Compound  Space group  Case  Theory  Remark  Result  lab value
WC-type NbN  -  (11-20) facet, 7.4 Å thick film  RPBE  doubtful: it includes the strain energy of another functional's geometry  γ_surf 2.62 J/m2  -
PVO4  I-4, No. 82  (1 0 0) facet, 10.5 Å thick film  WC  -  net spin moment 0.33 μB per atom  -
cristobalite-type BPO4  -  V_B^{0} center, 30-atom host supercell, chemical potentials taken from the elemental phases  SevenNet-0+D3(BJ) (machine-learned potential)  -  defect formation enthalpy ΔHf 10.88 eV  -
ZrCrCN  P3m1, No. 156  -  PBEsol  -  near-Fermi-level density of states (DOS, window half-width ≈ 0.2 eV) 0.766 states/eV per atom; average electron speed at the Fermi level 2.354 10⁵ m/s; spin polarization near EF 60.99 %; highest spin magnetic moment among all atomic sites 1.397 μB  -
Zr2CO  P4/mmm  (110) surface, 6.9 Å film  r²SCAN  doubtful: it includes the strain energy of another functional's geometry  γ_surf 1.36 J/m2  -
MnZnTe2  P-4m2, No. 115  -  PBEsol  -  unit cell dimension a 4.271 Å; unit-cell edge length c 6.184 Å  -
zinc-blende GaP  F-43m  (110) surface, 3.9 Å film  HSE06@PBE  -  electron affinity 3.48 eV  electron affinity 3.45 eV (single crystal, (110) face, cleaved surface, approximate preliminary value, photoemission)
Ca3Ag3P2As  P-62m, No. 189  (10-10) facet, 18.1 Å thick film  LAK  -  calculated Eg 0.00 eV  -
MgSiN2  R-3m, No. 166  Au_Mg center, site fraction 1/7  vdW-DF-cx  doubtful: it includes the strain energy of another functional's geometry  energy of substitution 6.58 eV  -
Hf3ZrO8  I-42m  neutral Hf vacancy (site 2 of 2), 24-atom cell  r²SCAN  -  calculated largest gap near EF 3.935 eV; calculated E_gap (HOMO-LUMO) 0.000 eV  -
NiZnGa4  C2/m  (100) surface, 13.3 Å film  PBEsol  -  γ_surf 0.94 J/m2  -
ordered AlP0.25As0.75  Pmm2, No. 25  -  PBE+D3(BJ)  -  ΔHf -0.48 eV atom⁻¹  -
orthorhombic NiGe  -  (0 1 0) facet, 3.5 Å thick film  PET-OMAD-S (machine-learned potential)  -  γ_surf 1.49 J/m2  -
Na  P63/mmc  (0001) surface, 9.3 Å film  PBEsol+D3(BJ)  -  γ_surf 0.35 J/m2  Na (Im-3m): mean surface energy 0.28 J/m²
CoNiTi2O6  R3, No. 146  -  HSE06  not the ground state  highest spin magnetic moment among all atomic sites 2.559 μB  -
Sn2F3I  Cmcm, No. 63  (1 1 0) facet, 4.1 Å thick film  PBEsol  -  E_vac − E_VBM 5.67 eV  -
LaYNb2O8  C2, No. 5  -  PBE  -  ΔHf -3.22 eV atom⁻¹  -
Cd3SeS2  Imm2, No. 44  (1 0 0) facet, 8.4 Å thick film  HSE06@PBE  -  E_vac − E_VBM 6.51 eV  -
rock-salt CaSe  Fm-3m  (110) surface, 8.4 Å film  PBE  -  electron affinity 2.42 eV  CaSe (Fm-3m): electron affinity 2.32 eV (temperature dependence of conductivity and thermionic emission)
HfSiO4  F-43m  -  SevenNet-l3i5 (machine-learned potential)  -  ΔHf -3.07 eV atom⁻¹  HfSiO4 (I41/amd): formation enthalpy -2050 kJ/mol, or -3.542 eV/atom (powder, 298 K, drop solution calorimetry)
HoScSb2  R-3m  -  PBEsol  -  ΔHf -0.94 eV atom⁻¹  -
TiCoSi  Pnma, No. 62  (0 1 0) facet, 3.7 Å thick film  LDA  -  near-Fermi-level density of states (DOS, window half-width ≈ 0.2 eV) 0.876 states/eV per atom  -
1T-TiSe2  P-3m1, No. 164  2D sheet, 3L  r2SCAN+rVV10  -  work function Φ 5.50 eV  -
zinc-blende AlP  F-43m, No. 216  -  HSE06+D3(BJ)  -  calculated Eg 2.34 eV  band gap 2.5 eV (4 K, excitonic edge of the indirect gap)